orthorhombic AlB3N4 (Imm2), at 1 GPa by GFN1-xTB (tight binding) => electron effective mass 1.01 m₀
cubic KF (Fm-3m) by DFT-PBEsol => polycrystalline Poisson's ratio ν (Hill average) 0.272, polycrystalline longitudinal sound velocity 4.739 km/s, transverse wave speed cT in a polycrystalline solid 2.654 km/s, θD^el 331.9 K [expt.: Poisson's ratio 0.28, longitudinal speed of sound 4.641 km/s (298 K), transverse speed of sound 2.548 km/s (NaCl structure, polycrystal, derived from elastic constants and density, VRH average), Debye temperature 328 K (NaCl structure, 298 K, from elastic constants, from room-temperature elastic constants)]
trigonal Al3PAs2 (P3m1) by WC => volume 22.1 Å^3/atom
monoclinic LaScTaNbO8 (P2) by DFT-r2SCAN => mean distance d_avg of the 8 nearest atoms from the Sc site 2.398 Å
LaLuAl2O6 (I-42m), -1% uniaxial strain along [110] by DFT-PBEsol => theoretical electronic band gap 3.74 eV
Hf3Zr2TiN6 (Cm) by MACE-MPA-0 (machine-learned potential) => B0 267 GPa
HfMoN2 (P-3m1), -3% biaxial strain in the (0001) plane by PET-OMat-S (machine-learned potential) => E_strain 22.49 meV per atom, average in-plane normal stress (+ tensile, − compressive) -11.73 GPa
tetragonal Ba2TiRuO6 (P4/mmm), +1% biaxial strain in the (100) plane by DFT-HSE06 => theoretical electronic band gap 0.00 eV